DFT results

compound, symmetry, case, measured, functional, remark, result
PdNi5, "P-6m2, hexagonal", -, -, EAM (force field), without LO-TO splitting, maximum zone-center phonon frequency (no LO-TO splitting) 297 cm-1
LaSe2, "P21/c, monoclinic", -, "LaSe2 (P21/c): band gap = 1.06 eV (film, optical transmission)", LAK, -, calculated energy band gap 0.72 eV
LaPdNiP2, "I-4m2, tetragonal", -, -, MACE-MPA-0 (machine-learned potential), -, volume 16.5 Å³/atom
Hg2Br3I, Cm, at 1 GPa, -, r2SCAN+rVV10, -, volume 31.5 Å³/atom
Y2RhAgAl4, Amm2, -, -, PBEsol, -, E_f -0.64 eV atom⁻¹
Ag3AuIn8, "Pm-3m, cubic", -, -, PBEsol, -, volume 23.5 Å³/atom
AgAu5Cd2, "I4/mmm, tetragonal", -, -, PET-MAD-S 1.6 (machine-learned potential), without LO-TO splitting, maximum zone-center phonon frequency (no LO-TO splitting) 148 cm-1
KZnHgAlS4, C2, -, -, PBEsol+D3(BJ), doubtful: it includes the strain energy of another functional's geometry, E_f -0.88 eV atom⁻¹
ScIr2In, P4/mmm, -, -, LDA, -, calculated energy band gap 0.00 eV
Mn2Ge, "P63/mmc, hexagonal", +4.5% [0001]/[11-20] shear strain, -, PBEsol, -, net magnetization 1.34 μB/atom
CdHgS2, Pmc21, -, -, LDA, doubtful: it includes the strain energy of another functional's geometry, E_f -0.44 eV atom⁻¹
SrCaMgPSb, "Cmc21, orthorhombic", -, -, PBEsol, -, calculated energy band gap 0.80 eV
Ta2NbIn, P4/mmm, -, -, vdW-DF-cx, -, volume 18.5 Å³/atom
YAgSeS, Cm, -, -, LDA, -, electron band mass 1.01 mₑ
ZrTiMoLi, "F-43m, cubic", -, -, r2SCAN, -, E_f 0.13 eV atom⁻¹
alpha-SnS, "Pnma, orthorhombic", +1% [001] uniaxial strain, unstrained SnS (Pnma): volume = 24.19 Å³/atom (diffraction), optPBE-vdW, -, volume 26.3 Å³/atom
TlScF6, "R-3, rhombohedral", at p = 10 GPa, -, PBEsol, -, volume 12.3 Å³/atom
KTlO, "R-3m, rhombohedral", -, -, r2SCAN+D3(BJ), -, E_f -0.93 eV atom⁻¹
Sc2MgO4, "R3m, rhombohedral", -, -, MACE-MPA-0 (machine-learned potential), -, volume 12.5 Å³/atom
SOI2, P21/m, -, -, HSE06+D3(BJ), -, volume 29.4 Å³/atom
AlInS2Se, "Cc, monoclinic", -, -, LDA, doubtful: it includes the strain energy of another functional's geometry, E_f -0.79 eV atom⁻¹
AuSbS2, P-1, -, -, HSE06, -, calculated energy band gap 1.49 eV
AgAl2AsSe2, "I-4m2, tetragonal", -, -, HSE06, -, E_f -0.71 eV atom⁻¹
CaMg2Pd3, "P4/mmm, tetragonal", lattice fixed to that of CaMg2Ag3, -, PBEsol, without LO-TO splitting, maximum zone-center phonon frequency (no LO-TO splitting) 239 cm-1
AgTeO3, "P21/m, monoclinic", -, -, HSE06, -, calculated minimum direct band gap 3.076 eV
NbIr2Cu, "P4/mmm, tetragonal", -, -, PET-OMat-S (machine-learned potential), -, E_f -0.31 eV atom⁻¹
AlZn, Cm, -, -, r2SCAN, -, mean Zn-site bond distance (CN = 12) 2.782 Å
tetragonal CaWO4, -, +2% [001] uniaxial strain, -, AM05, -, E_strained − E_unstrained 1.364 meV/atom; tension-positive uniaxial stress 1.879 GPa
Mn3Ir, Pm-3n, -, -, SevenNet-0 (machine-learned potential), not the ground state, K0 64 GPa
Ag2SiSeTe2, "Cmc21, orthorhombic", -, -, PBEsol, -, volume 27.4 Å³/atom
TaVAu6, "Cmmm, orthorhombic", -, -, r2SCAN, -, E_f -0.02 eV atom⁻¹
Al5InAs6, "P-31m, trigonal", -, -, PBEsol, -, K0 85 GPa